PBEsol run on Ru2O3 (Cmcm) finished: volume = 10 Å³ per atom
HSE06 run on Zr6AgSn (Pm-3, no. 200) finished: density of states within about 0.2 eV of the Fermi level = 0.404 states/eV per atom
PBEsol+DMFT run on Pd2Co3Pt2Ni (I-4m2, no. 119) finished: calculated band gap = 0.0 eV
PBEsol run on V2PdSi2 (P4/mbm, no. 127), -2.25% equibiaxial strain in (001) finished: density of states within about 0.2 eV of the Fermi level = 0.828 states/eV per atom, energy relative to the unstrained cell = 12.20 meV/atom, mean in-plane stress, positive in tension = -6.686 GPa
PBEsol run on Ru3PtNi2 (Pmma) finished: energy of formation = 0.2 eV per atom
LAK run on MoIr2Co (Cmcm, no. 63) finished: density of states within about 0.2 eV of the Fermi level = 0.824 states/eV per atom
PBEsol run on CaIrO3-type Ga2O3 finished: volume = 9 Å³ per atom [measured: Ga2O3 (C2/m): volume = 10.44 Å³/atom (273 K, diffraction)]
HSEsol run on Y2PdAg (Fm-3m, no. 225) finished: calculated band gap = 0.0 eV
r²SCAN run on K2CeF6 (P-62m, no. 189) finished: energy of formation = -3.6 eV per atom
PBEsol run on PbTaNbV2O11 (R3m), -1% biaxial strain in the (0001) plane finished: volume = 15 Å³ per atom
HSE06 run on Ba2SrIn3Si3H3 (R3) finished: onset of strong absorption (10 per μm) = 1.680 eV, reflectance at 589 nm = 38.50 %, refractive index at 589 nm = 4.077, extinction coefficient at 589 nm = 0.861, refractive index at 193 nm = 0.907, extinction coefficient at 193 nm = 1.990
r²SCAN+rVV10 run on alpha-Fe2O3 (R-3c, no. 167) finished: calculated band gap = 0.3 eV [measured: band gap = 1.87 eV (hematite (alpha), powder, UV-visible diffuse reflectance spectroscopy)]
PET-OMat-S (machine-learned potential) run on AgCu2Al4 (Cmmm, no. 65) (remark: without LO-TO splitting) finished: top optical phonon = 325 cm⁻¹
r²SCAN run on Ti5RuFe4 (P4/mmm, no. 123), uniaxial [110] strain of +2.4% finished: density of states within about 0.2 eV of the Fermi level = 0.206 states/eV per atom, energy relative to the unstrained cell = 5.743 meV/atom, uniaxial stress, positive in tension = 6.225 GPa
r²SCAN+D3(BJ) run on Pd3TaTeSe7 (Pm, no. 6), +2.4% strain along [001], no Poisson relaxation (remark: doubtful) finished: longest distance from Pd to its first shell of neighbours = 3.322 Å
SevenNet-l3i5 (machine-learned potential) run on Fe5Co2Pt2Ni (P4mm), +2.4% biaxial strain in the (100) plane finished: volume = 13 Å³ per atom